CaY₂ZrO₆ (space group #146), Ba substituting for Y (site 2 of 2), substituted fraction x = 1/8 by HSE12s -> calculated widest band gap in the vicinity of the Fermi level 5.815 eV, calculated E_gap (HOMO-LUMO) 0.232 eV, net spin magnetization integrated over the cell 1 Bohr magnetons, largest atomic spin magnetic moment 0.243 Bohr magnetons
NaLaHf₂O₆ (space group #44), Zr substituting for Hf, substituted fraction x = 1/8 by DFT-HSE06 -> calculated widest band gap in the vicinity of the Fermi level 5.567 eV, calculated E_gap (HOMO-LUMO) 5.567 eV
Sr₂CuSi₂O₇ (space group #113) by MS1 -> calculated widest band gap in the vicinity of the Fermi level 1.942 eV, calculated E_gap (HOMO-LUMO) 1.495 eV
BaNiO₃ (space group #186) by HLE16 -> calculated widest band gap in the vicinity of the Fermi level 1.247 eV, calculated E_gap (HOMO-LUMO) 1.247 eV
CsYIn₂Br₆ (space group #146), S substituting for Br (site 1 of 2), substituted fraction x = 1/18 by DD-r2SCANH -> calculated widest band gap in the vicinity of the Fermi level 1.853 eV, calculated E_gap (HOMO-LUMO) 1.842 eV, net spin magnetization integrated over the cell 1 Bohr magnetons, largest atomic spin magnetic moment 0.272 Bohr magnetons
B₈N₃P₄As (space group #25), neutral B vacancy (site 2 of 6), 64-atom supercell by SOGGA -> calculated widest band gap in the vicinity of the Fermi level 0.354 eV, calculated E_gap (HOMO-LUMO) 0.000 eV
3R β-CuCNS (space group R3m), Co substituting for Cu, 25% Co by WC (remark: doubtful) -> calculated widest band gap in the vicinity of the Fermi level 1.098 eV; vs measured: undoped CuCNS (beta, hexagonal (rhombohedral), R3m): band gap 3.6 eV (powder, UV-visible absorption)
carbon nitride imide (HC₂N₃), neutral interstitial Li atom, 72-atom supercell by DFT-HSE06 -> calculated widest band gap in the vicinity of the Fermi level 5.669 eV, calculated E_gap (HOMO-LUMO) 0.000 eV